formula & space group & system & lab value & functional & remark & volume [Å³/atom] \\
\hline
BeLi2Br4 & I-42m & - & - & HSE06 & - & 26.7 \\
Mg2PbSeS2 & C2/m & - & - & PBEsol & - & 21.0 \\
TiRhCuSn & F-43m & - & - & LDA & - & 14.7 \\
TaRuPtPd & Pmmm & - & - & PET-MAD-S 1.6 (machine-learned potential) & - & 15.1 \\
CoAl2 & Cmcm & - & - & r2SCAN & - & 12.6 \\
BaRh2Sb2 & I4/mmm & - & - & SevenNet-l3i5 (machine-learned potential) & doubtful: it relaxed to a cell whose proportions differ from the given one's by over 8% & 24.9 \\
PbGe3Si8 & P3m1 & - & - & r2SCAN & - & 22.1 \\
KRhSe2 & R3m & (0001) biaxial strain, ε = +3% & - & HSE12 & - & 23.6 \\
gallium nitride & - & uniaxially strained by -2.4% along [1-100] & unstrained GaN (P63mc): volume = 11.52 Å³/atom (diffraction) & Stillinger-Weber (force field) & - & 11.4 \\
Li2BeSi & F-43m & - & - & r2SCAN & - & 11.7 \\
cubic double perovskite barium zinc tungstate & - & - & volume = 13.37 Å³/atom (diffraction) & HISS+SOC & - & 13.2 \\
fluorite-type AuIn2 & - & - & volume = 22.91 Å³/atom (diffraction) & PET-OMAD-S (machine-learned potential) & - & 23.3 \\
Ca2ScBiO6 & R-3 & - & - & optPBE-vdW & - & 13.7 \\
SrPt2ZnAl & I-4m2 & - & - & HSE06 & - & 19.9 \\
Mo2PtPd3 & Pmm2 & - & - & HSE06 & - & 14.7 \\
Ca3IrAl3Si2 & P-62m & - & - & OFR2 & - & 19.5 \\